LDA gives GaInSb2 (Cm) (39% unlike-species pairs, Cm ordering) a volume of 30.7 Å³ per atom. r2SCAN predicts that CdMg3O4 (Pm-3m) (ε_biax = -1.5% in the (111) plane) (remark: doubtful) has a hole mass (harmonic mean over directions) of 0.720 m_e. PBEsol gives a nanosheet of ReNbS4 a lattice constant a of 3.166 Å, a lattice constant b of 5.487 Å, a mean distance to the nearest neighbour of 2.391 Å, a height between the outermost atoms of 3.191 Å, a shortest distance from Re to its first shell of neighbours of 2.380 Å and a longest distance from Re to its first shell of neighbours of 2.387 Å. r2SCAN predicts that BiAuSSe (R3m) has a density of states within about 0.2 eV of the Fermi level of 0.148 states/eV per atom. PBE predicts that InAlSb2 (R3m) has a calculated smallest direct gap of 0.187 eV. r2SCAN predicts that ZrSiO4 (zirconium orthosilicate) (P21/c) has an electron effective mass of 1.03 electron masses. GW (G₀W₀@PBE) predicts that AgO4I (I-42m) has a calculated smallest direct gap of 2.499 eV. HSE06@PBE gives AlB3P4 (Amm2) a calculated smallest direct gap of 1.296 eV. PBE gives Hf3N2 (R3m) a density of 13.38 g/cm³, a mean distance to the nearest neighbour of 2.254 Å, a lattice constant a of 3.189 Å, a lattice constant c of 23.82 Å and a mean distance from the Hf site to its first shell of neighbours of 2.272 Å. HSE06@PBE gives Sn3SiC4 (P-43m) a calculated smallest direct gap of 2.406 eV. When unstrained SiO2 (P42/mnm) is measured, the highest zone-centre phonon is 966.2 cm⁻¹ (Raman). PET-OMAD-S+D3(BJ) (machine-learned potential) gives β-cristobalite silicon dioxide (Fd-3m) (uniaxial strain ε = -1.2% along [111]) (remark: without LO-TO splitting) a highest zone-center phonon of 1201 cm⁻¹. PBE gives Pb5SSe4 (Immm) (uniaxial strain ε = +3.6% along [001]) (remark: doubtful: the gap is so narrow that the bands may be inverted) a hole mass (harmonic mean over directions) of 0.142 m_e. SevenNet-l3i5 (machine-learned potential) gives CoNi2Pt (P2/m) a lowest optical phonon at the zone centre (negative if imaginary) of 68.60 cm⁻¹. LDA gives Al3AsSb2 (Imm2) (+2.4% (001) biaxial strain, out-of-plane dimension fixed) a mean distance to the nearest neighbour of 2.559 Å, a shortest distance from Sb to its first shell of neighbours of 2.672 Å and a longest distance from Sb to its first shell of neighbours of 2.698 Å. GFN1-xTB (tight binding) predicts that GeSi3 (P-4m2) has a volume of 22.6 Å³ per atom. PBE predicts that Ba6In5N (R-3c) (-1.2% biaxial strain in the (11-20) plane) has an energy relative to the unstrained cell of 1.632 meV/atom and a mean in-plane stress, positive in tension of -0.533 GPa. PBEsol predicts that Hf3Mo2CrN6 (P3m1) (+1% uniaxial strain along [11-20]) (remark: not the ground state) has a volume of 10.6 Å³ per atom. PET-OMat-S (machine-learned potential) gives Co3Pt2Fe3 (P-4m2) (ε_biax = -0.5% in the (001) plane) a volume of 12.5 Å³ per atom. PBE gives CdGeN2 (cadmium germanium nitride) (R3m) (ε_biax = +1% in the (0001) plane) a lattice constant a of 3.383 Å, a lattice constant c of 17.32 Å, a density of 6.186 g/cm³, a mean distance to the nearest neighbour of 1.953 Å, a shortest distance from N to its first shell of neighbours of 1.775 Å and a longest distance from N to its first shell of neighbours of 2.310 Å. PBE0@PBE gives In3P2As (P3m1) (33% unlike-species pairs, P3m1 ordering) a calculated smallest direct gap of 1.746 eV. LDA predicts that InB2N2P (Amm2) (remark: doubtful: it includes the strain energy of another functional's geometry) has a formation energy of -0.11 eV per atom. PBEsol gives BiLaLi2S4 (C2/m) (with the lattice vectors of Li2YBiS4) a mean distance to the nearest neighbour of 2.642 Å and a mean distance from the La site to its 6 nearest neighbours of 2.819 Å. PET-OMat-S (machine-learned potential) predicts that a nanosheet of WTe2 (tungsten telluride) (+1.6% in-plane uniaxial strain perpendicular to the shortest lattice vector) has an energy relative to the unstrained cell of 2.496 meV/atom and a uniaxial stress, positive in tension of 1.291 N/m. Experiment gives As2Te3 (C2/m) a volume of 28.35 Å³/atom (300 K, diffraction). MACE-MPA-0+D3(BJ) (machine-learned potential) predicts that As2Te3 (arsenic(III) telluride) (C2/m) has a volume of 28.2 Å³ per atom.